DFT results

MACE-MPA-0 (machine-learned potential) predicts that orthorhombic intermetallic W$_{2}$IrNi [Pmm2] has a bulk elastic modulus of 309 GPa.

rigid-ion Morse (force field) predicts that orthorhombic Sr$_{2}$SnZrO$_{6}$ (strontium tin zirconium oxide) [Amm2] (2 GPa) has a volume per atom of 13.8 Å^3/atom.

DFT (LDA) predicts that orthorhombic ordered In$_{0.2}$Ga$_{0.8}$Sb [Imm2] has a volume per atom of 28.9 Å^3/atom.

DFT (LDA) gives tetragonal ordered Sc$_{0.5}$Al$_{0.5}$N [P$\bar{4}$m2] a theoretical band gap E$_{g}$ of 2.07 eV.

MACE-MPA-0 (machine-learned potential) predicts that tetragonal CaTiO$_{3}$ (calcium titanium oxide) [P4mm] has a volume per atom of 13.1 Å^3/atom. In experiments on CaTiO3 (Pnma), the volume is 11.18 Å³/atom (diffraction).

DFT (LDA) gives trigonal Zn$_{6}$S$_{4}$SeTe [P3m1] (remark: doubtful: the gap is so narrow that the bands may be crossed or inverted) a theoretical minimum direct energy gap of 0.120 eV.

DFT-HSE06 predicts that tetragonal Ba$_{2}$SrTi$_{3}$O$_{9}$ (barium strontium titanium oxide) [P4/mmm] (under uniaxial strain of -1% in the [001] direction) has a theoretical band gap E$_{g}$ of 3.14 eV.

r2SCAN+D3(BJ)-ATM predicts that NaSbSTe [Pmm2] (at 4 GPa) (remark: doubtful) has a mean density of states in a window of roughly ±0.4 eV centred on E$_{F}$ of 0.176 states/eV per atom.

GFN1-xTB (tight binding) gives trigonal ordered Si$_{0.125}$Ge$_{0.875}$ [P3m1] (remark: without LO-TO splitting) a highest Γ-point phonon frequency of 317 cm⁻¹.

DFT-PBE gives monoclinic TaNb$_{3}$As$_{2}$P$_{2}$ [Cm] (+1.6% [100] uniaxial strain, lateral dimensions fixed) (remark: doubtful) a mean density of states in a window of roughly ±0.2 eV centred on E$_{F}$ of 0.167 states/eV per atom.

PET-OMAD-S (machine-learned potential) predicts that trigonal Ga$_{2}$AlAs$_{3}$ (gallium aluminum arsenide) [P3m1] (-0.8% biaxial strain parallel to (10$\bar{1}$0)) has a volume per atom of 22.5 Å^3/atom.

RPBE predicts that trigonal Cu$_{2}$InGaO$_{4}$ (copper indium gallium oxide) [P$\bar{3}$m1] has a stiffness matrix element C33 of 311.5 GPa, a stiffness matrix element C44 of 13.84 GPa, a Poisson's ratio (Hill) of 0.368, a polycrystalline P-wave velocity of 5.153 km/s, a transverse acoustic velocity v$_{T}$ in polycrystalline form of 2.357 km/s and an elastic-constant Debye temperature T$_{D}$ of 332.9 K.

DFT-PBE gives rhombohedral ordered Ta$_{1.5}$Nb$_{1.5}$Pb [R32] a heat of formation of 0.20 eV per atom.

SevenNet-0+D3(BJ) (machine-learned potential) predicts that monoclinic Pb$_{2}$ZrSnO$_{6}$ (lead zirconium tin oxide) [Cm] (-1.2% biaxial strain parallel to (001)) has a volume per atom of 14.3 Å^3/atom.

DFT-r2SCAN predicts that AgPdVF6 [P31c] has a magnetic moment of 0.00 μB/atom.

DFT-PBEsol gives monoclinic Sc$_{4}$GaAl$_{3}$N$_{8}$ (scandium gallium aluminum nitride) [Pm] (under uniaxial strain of +2% in the [100] direction) a largest Al–ligand distance in the first coordination shell of 2.214 Å and an average transverse strain of -0.406 %.

MACE-MPA-0 (machine-learned potential) predicts that hexagonal Mg$_{3}$BiPAs$_{2}$ [P$\bar{6}$m2] (remark: without LO-TO splitting) has a highest Γ-point phonon frequency of 396 cm⁻¹.

MACE-MPA-0 (machine-learned potential) predicts that B4NPSb2 [R3m] (at 1 GPa) has a volume per atom of 13.7 Å^3/atom.

DFT-PBEsol predicts that cubic Cs$_{2}$AgYCl$_{6}$ (cesium silver yttrium chloride) [Fm$\bar{3}$m] (-1% biaxial strain parallel to (001)) has a low-frequency dielectric constant of 11.1.

revPBE gives NaMnP [P4/nmm] a magnetic moment of 0.44 μB/atom.

MACE-MPA-0 (machine-learned potential) gives tetragonal intermetallic CuIn$_{3}$ [P4/mmm] (constrained to the AgIn$_{3}$ lattice) (remark: without LO-TO splitting) a highest Γ-point phonon frequency of 105 cm⁻¹.

DFT-PBEsol predicts that monoclinic PtNi$_{3}$GeSi$_{3}$ [Pm] (+4.5% biaxial strain parallel to (010)) has a largest Ge–ligand distance in the first coordination shell of 2.531 Å and a strain perpendicular to the (010) plane of -6.907 %.

DFT-PBE gives cubic CsRbZrCl$_{6}$ (cesium rubidium zirconium chloride) [F$\bar{4}$3m] a heat of formation of -2.03 eV per atom.

PBE+U predicts that Ca3Fe2O6 [I4/mmm] has a magnetic moment of 0.00 μB/atom.

DFT-PBEsol predicts that monoclinic InCu$_{7}$O$_{4}$ (indium copper oxide) [C2/m] has a volume per atom of 13.9 Å^3/atom.

DFT-PBEsol predicts that ThY [Pm-3m] has a crystal density of 8.649 g/cm³, an average nearest-neighbour interatomic distance of 3.421 Å, a lattice constant a of 3.950 Å and an avg. NN distance at the Y site (8 neighbors) of 3.421 Å.

DFT-PBEsol predicts that monoclinic intermetallic Fe$_{3}$CoMn$_{3}$ [Cm] ((100) plane strained biaxially by +1%, remaining dimensions unchanged) (remark: doubtful) has a mean density of states in a window of roughly ±0.2 eV centred on E$_{F}$ of 1.590 states/eV per atom, a strain energy per atom of 4.421 meV per atom and a mean biaxial stress (tension positive) of 6.834 GPa.

DFT-PBEsol predicts that LuInGa2O6 [R3] (+0.8% biaxial strain in the (0001) plane) has an average electron effective mass of 0.25 mₑ.

DFT-r2SCAN predicts that tetragonal ordered In$_{0.75}$Ga$_{0.25}$Se [I$\bar{4}$2m] has a volume per atom of 27.2 Å^3/atom.

GFN1-xTB (tight binding) predicts that monoclinic Ga$_{2}$AlP$_{3}$ (gallium aluminum phosphide) [Cc] has a volume per atom of 22.1 Å^3/atom.

rSCAN predicts that rhombohedral K$_{4}$AlTaCl$_{12}$ (potassium aluminum tantalum chloride) [R$\bar{3}$m] (remark: doubtful: it includes the strain energy of another functional's geometry) has a heat of formation of -1.93 eV per atom.

rigid-ion Morse (force field) gives tetragonal SrTiO$_{3}$ [I4/mcm] ((001) plane strained biaxially by -3%, remaining dimensions unchanged) (remark: doubtful) a strain energy per atom of 28.79 meV per atom and a mean biaxial stress (tension positive) of -13.86 GPa.